- WPN3 [#38], biaxial ε_∥ = -1%, (010) plane: PET-OMAD-S (machine-learned potential) strain energy per atom 3.665 meV atom⁻¹, direction-averaged in-plane stress σ_ip (positive for tension) -4.370 GPa
- geikielite (MgTiO3) [R-3]: DFT (LDA) (remark: doubtful) directionally averaged hole effective mass (harmonic mean) 2.168 mₑ
- ZrPtS4 [#10], under uniaxial strain of +2% in the [010] direction: PBE+D3(BJ) a-axis lattice constant 5.584 angstrom, cell length b 3.681 angstrom, unit-cell parameter c 5.797 angstrom, ρ 5.789 g/cc, ⟨d_NN⟩ 2.454 angstrom, minimum distance from S to its nearest neighbors 2.431 angstrom
- ditungsten nitride [#141], fixed Ta2N cell: DFT-PBEsol computed electronic band gap 0.00 eV
- CdZn3S2Te2 [#35], biaxial ε_∥ = -2%, (010) plane: DFT-r2SCAN a-axis lattice constant 8.115 angstrom, cell length b 8.511 angstrom, unit-cell parameter c 5.715 angstrom, ρ 5.283 g/cc, ⟨d_NN⟩ 2.455 angstrom, minimum distance from Cd to its nearest neighbors 2.559 angstrom
- WMoS4, ultrathin sheet, uniaxial Δa/a_0 = +3.2%, with a the shortest lattice vector: r2SCAN+rVV10 valence band maximum below the vacuum level 5.98 eV
- alpha-Si3N4 [P31c], +2.4% biaxial strain in the (0001) plane: PBE0@PBE computed electronic band gap 6.32 eV [expt.: unstrained Si3N4 (P31c): optical gap = 5.6 eV (powder, diffuse reflectance edge)]
- ruthenium, at 4 gigapascals: EAM (force field) volume per atom 13.5 A^3/atom [expt.: Ru (P63/mmc) at ambient pressure: volume = 13.55 Å³/atom (diffraction)]